Calculated properties

According to PBE, TiNaTeSe (space group R3m) (at 8 GPa) has a volume of 21.0 Å³/atom.
At the r2SCAN level, CoNi3Cu2Sn6 (space group P-3m1) shows a volume of 17.4 Å³/atom.
At the PET-OMAD-S (machine-learned potential) level, Ga3Al2NSb4 (space group #44) shows a volume of 24.0 Å³/atom.
Experiment gives TiO2 (P42/mnm) a volume of 10.41 Å³/atom (diffraction). At the PET-OMat-S (machine-learned potential) level, rutile TiO2 shows a volume of 10.7 Å³/atom.
According to PBE, ReMoO5 (space group #9) ((100) in-plane biaxial strain of +1%) has a volume of 12.0 Å³/atom.
According to r2SCAN, Ga3Al3N3As2P (space group #157) ((0001) in-plane biaxial strain of -2.4%) has a volume of 15.6 Å³/atom.
At the SevenNet-l3i5 (machine-learned potential) level, TiMo (space group #65) shows a volume of 16.1 Å³/atom.
According to PBEsol, Sr2SnTiO6 (space group #123) has a volume of 12.6 Å³/atom.
According to rigid-ion Morse (force field), Mg2SnSiO6 (space group #146) has a volume of 10.3 Å³/atom.
According to optB88-vdW, ZrTiMo2Si4 (space group #25) has a volume of 16.1 Å³/atom.
According to r2SCAN, PtCoSi (space group #216) has a volume of 13.6 Å³/atom.
At the PET-OMat-S (machine-learned potential) level, ordered ZnSe0.5Te0.5 (space group #160) shows a volume of 26.6 Å³/atom.
When unstrained ZrO2 (Pca21) is measured, the volume is 11.28 Å³/atom (diffraction). According to PBE, ferroelectric orthorhombic ZrO2 (uniaxially strained by +1.6% along [001]) has a volume of 11.7 Å³/atom.
At the MACE-MPA-0 (machine-learned potential) level, Cd3S2Se (space group #164) shows a volume of 21.8 Å³/atom.
According to PET-OMat-S (machine-learned potential), HfZrSi2O8 (space group #47) has a volume of 10.7 Å³/atom.
In experiments on Mn (I-43m), the volume is 12.21 Å³/atom (298 K, diffraction). According to PBEsol, Mn (space group #225) (relaxed from Fmmm) has a volume of 10.4 Å³/atom.
Measurements on HfO2 (Fm-3m) at ambient pressure find a volume of 11.15 Å³/atom (diffraction). At the PBEsol level, cubic HfO2 (12 GPa) shows a volume of 10.1 Å³/atom.
According to rev-vdW-DF2, CuGeSb2Se5 (space group #156) has a volume of 23.4 Å³/atom.
Measurements on NiAl (Pm-3m) find a volume of 11.96 Å³/atom (diffraction). At the LDA level, NiAl (space group #62) shows a volume of 11.4 Å³/atom.
According to PBEsol, rhombohedral NiF3 (space group R-3c) has a volume of 10.6 Å³/atom.
According to PET-OMat-S+D3(BJ) (machine-learned potential), AgCu7O4 (space group #166) (uniaxially strained by -1.5% along [1-100]) has a volume of 13.3 Å³/atom.
According to r2SCAN, GeC (space group #187) has a volume of 11.1 Å³/atom.
Experiment gives Bi (R-3m) a volume of 35.39 Å³/atom (diffraction). According to PBE, Bi-I has a volume of 36.8 Å³/atom.
According to PBE, RbSnBr3 (space group #221) ((111) in-plane biaxial strain of +1%) has a volume of 40.9 Å³/atom.